NiZnGa₂ (P-3m1), at 2 GPa by PBEsol => V/N 15 Å³/atom
Cu₂ZnSnO₄ (P-3m1), -0.5% biaxial strain in the (0001) plane by SevenNet-0 (machine-learned potential) => V/N 14 Å³/atom
Li2Sr6SbAsO12 (R-3), +1.6% biaxial strain in the (11-20) plane by PET-OMat-S (machine-learned potential) => V/N 14 Å³/atom
rocksalt calcium sulphide (Fm-3m), +1% uniaxial strain along [001] by revPBE => V/N 24 Å³/atom [experimental value: unstrained CaS (Fm-3m): volume = 23.03 Å³/atom (diffraction)]